{"compound": "NbV3O8", "space_group": "Pmmm, no. 47", "system": "under +4.5% shear between [100] and [010]", "method": "DFT-PBEsol", "magnetization M [μB/atom]": 0.31}
{"compound": "TiMo", "space_group": "Cmmm, no. 65", "system": "ε_[010] = -0.8%, uniaxial", "method": "EAM (force field)", "remark": "doubtful: it relaxed to a cell whose proportions differ from the given one's by over 8%", "energy relative to the unstrained structure [meV atom⁻¹]": 0.733, "uniaxial stress (+ tensile, − compressive) [GPa]": -1.773}
{"compound": "KAuO5", "space_group": "Ibam, no. 72", "method": "HSE06@PBE", "calculated band gap [eV]": 3.04}
{"compound": "FeCo2NiB4", "space_group": "Pm, no. 6", "method": "MS2", "remark": "doubtful", "density of states N(E) averaged over approximately EF ± 0.2 eV [states/eV per atom]": 0.211}
{"compound": "MnFePtPd9", "space_group": "P3m1, no. 156", "method": "MACE-MPA-0 (machine-learned potential)", "elastic tensor component C44 [GPa]": 53.35}
{"compound": "HfZrW2O8", "space_group": "C222, no. 21", "method": "SevenNet-l3i5 (machine-learned potential)", "remark": "doubtful: it relaxed to a cell whose proportions differ from the given one's by over 8%", "lowest q = 0 optical phonon frequency ν_opt (minus sign if imaginary) [cm⁻¹]": -95.87}
{"compound": "zinc selenide (ZnSe)", "system": "-1% equibiaxial strain in (111)", "method": "Stillinger-Weber (force field)", "energy relative to the unstrained structure [meV atom⁻¹]": 1.553, "average in-plane normal stress (+ tensile, − compressive) [GPa]": -1.098}
{"compound": "Zr2V2WRe", "space_group": "C2/m, no. 12", "method": "DFT-PBEsol", "minimum distance from V to its nearest neighbors [Å]": 2.598, "largest V–ligand distance in the first coordination shell [Å]": 2.623}
{"compound": "Ba3HfSn2O9", "space_group": "P4/mmm, no. 123", "method": "DFT (LDA)", "remark": "doubtful", "reciprocal of the direction-averaged inverse hole effective mass [m_0]": 1.401}
{"compound": "Nb3WO8", "space_group": "P2/m", "system": "-1% uniaxial strain along [010]", "method": "DFT-PBEsol", "density of states N(E) averaged over approximately EF ± 0.4 eV [states/eV per atom]": 0.422, "uniaxial stress (+ tensile, − compressive) [GPa]": -3.038}
{"compound": "Al3As2Sb", "space_group": "Imm2, no. 44", "method": "DFT-PBE", "remark": "doubtful", "orientationally averaged electronic relative permittivity εr,∞": 10.62, "polarization-averaged long-wavelength refractive index": 3.258}
{"compound": "lutetium tantalate (LuTaO4)", "space_group": "P-4m2, no. 115", "measured": "LuTaO4 (P2/c): volume 11.92 Å³/atom (diffraction)", "method": "LAK", "volume [Å3/atom]": 11.3}
{"compound": "ZrSnS4", "space_group": "P2/m, no. 10", "system": "at 1.5 gigapascals", "method": "DFT (LDA)", "lowest q = 0 optical phonon frequency ν_opt (minus sign if imaginary) [cm⁻¹]": 48.52}
{"compound": "ZrO2", "space_group": "I41/amd", "system": "on the lattice of TiO2", "method": "rev-vdW-DF2", "remark": "doubtful", "reciprocal of the direction-averaged inverse hole effective mass [m_0]": 0.900}
{"compound": "NaCl-type yttrium monoselenide", "system": "(001) plane strained biaxially by -3%, remaining dimensions unchanged", "method": "DFT-PBEsol", "density of states N(E) averaged over approximately EF ± 0.2 eV [states/eV per atom]": 0.449, "mean Fermi velocity ⟨vF⟩ [10⁵ m/s]": 8.964, "energy relative to the unstrained structure [meV atom⁻¹]": 35.82, "average in-plane normal stress (+ tensile, − compressive) [GPa]": -8.867}
{"compound": "ScInAlN3", "space_group": "P-3m1, no. 164", "system": "ordered P-3m1 structure with 17% unlike-atom pairs", "method": "PBE0", "calculated band gap [eV]": 2.50}
{"compound": "KInSn2O6", "space_group": "P4/mmm, no. 123", "method": "MACE-MPA-0 (machine-learned potential)", "remark": "without LO-TO splitting", "highest-frequency Γ mode without LO–TO splitting [cm⁻¹]": 715}
{"compound": "YPt2InSb", "space_group": "P4/nmm, no. 129", "method": "DFT-PBEsol", "calculated band gap [eV]": 0.00}
{"compound": "Ti6NbN7", "space_group": "R-3m, no. 166", "system": "at 9 gigapascals", "method": "DFT-r2SCAN", "calculated band gap [eV]": 0.00}
{"compound": "CsCl-type LiAu", "space_group": "Pm-3m", "system": "+1% biaxial strain in the (111) plane", "method": "MACE-MPA-0 (machine-learned potential)", "volume [Å3/atom]": 15.6}
{"compound": "TaNb3Co8", "space_group": "R3m", "system": "-3% biaxial strain in the (0001) plane", "method": "DFT-PBEsol", "volume [Å3/atom]": 11.8}
{"compound": "Ti3Co3Ge2Si", "space_group": "P-62m, no. 189", "system": "-4.5% equibiaxial strain in (0001)", "method": "DFT-PBEsol", "remark": "doubtful", "energy relative to the unstrained structure [meV atom⁻¹]": 52.79}
{"compound": "HfSSe", "space_group": "P3m1, no. 156", "method": "PBE+D3(BJ)", "VRH shear modulus G [GPa]": 27.33, "aggregate Young's modulus Y (VRH) [GPa]": 66.14, "elastic tensor component C11 [GPa]": 131.4, "elastic tensor component C12 [GPa]": 25.39, "elastic tensor component C13 [GPa]": 8.75}
{"compound": "palladium (Pd)", "method": "DFT-r2SCAN", "density of states N(E) averaged over approximately EF ± 0.2 eV [states/eV per atom]": 2.147, "mean Fermi velocity ⟨vF⟩ [10⁵ m/s]": 2.789}